We ran SevenNet-l3i5 (machine-learned potential) on tetragonal HfGeZr2Se8 [P-42m, #111] and found that its volume is 24 A^3/atom. When rhombohedral tin triphosphide (SnP3) [R-3m, #166] (pressurized to 2 GPa) is calculated with PET-MAD-S 1.6 (machine-learned potential), the volume is 20 A^3/atom. In the lab, SnP3 (R-3m) at ambient pressure shows a volume of 20.65 Å³/atom (diffraction). We ran rSCAN on tetragonal tantalum monophosphide (TaP) [I4_1md, #109] and found that its volume is 16 A^3/atom. We ran PBEsol on Li2SrNb2O7 [Cmcm] (-0.5% uniaxial strain along [010]) and found that its volume is 12 A^3/atom. When unstrained Li2SrNb2O7 (Cmcm) is measured, the volume is 11.74 Å³/atom (diffraction). We ran PBEsol on Ta2WMoC4 [Amm2] (+1.5% biaxial strain in the (010) plane) and found that its volume is 11 A^3/atom. When trigonal AuAlTe2 [P3m1, #156] (biaxially strained by -3.6% in the (0001) plane) is calculated with optB88-vdW, the volume is 31 A^3/atom. We ran PET-OMat-S (machine-learned potential) on cubic PtAsCu6 [Fm-3m, #225] and found that its volume is 13 A^3/atom. When rhombohedral Li7TaO6 [R3, #146] (biaxially strained by +1% in the (0001) plane) is calculated with MACE-MPA-0 (machine-learned potential), the volume is 10 A^3/atom. When orthorhombic GeSi4C [Imm2, #44] is calculated with PBEsol, the volume is 17 A^3/atom. When monoclinic ordered Sn0.4Ge0.6S0.4Te0.6 [Cm, #8] (-0.8% axial strain in the [010] direction) is calculated with r2SCAN, the volume is 27 A^3/atom. When NiAs-type PtBi [P63/mmc] is calculated with r2SCAN, the volume is 23 A^3/atom. Measurements on it find a volume of 22.13 Å³/atom (diffraction). We ran r2SCAN on cubic Sc3AlB [Pm-3m, #221] (pressurized to 6 GPa) and found that its volume is 19 A^3/atom. We ran GFN1-xTB (tight binding) on CaF2-type nickel disilicide (pressurized to 8 GPa) and found that its volume is 14 A^3/atom. When NiSi2 (Fm-3m) at ambient pressure is measured, the volume is 13.17 Å³/atom (diffraction). We ran PBE on tetragonal ordered Zn0.5Cd0.5Te [P4/mmm, #123] and found that its volume is 27 A^3/atom. When tetragonal lanthanum copper oxyselenide (LaCuOSe) [P4/nmm, #129] (+1% axial strain in the [100] direction) is calculated with MACE-MPA-0+D3(BJ) (machine-learned potential), the volume is 18 A^3/atom. In the lab, unstrained LaCuOSe (P4/nmm) shows a volume of 18.19 Å³/atom (diffraction). We ran GFN1-xTB (tight binding) on SnGe [F222] (-2.4% biaxial strain in the (100) plane) and found that its volume is 20 A^3/atom.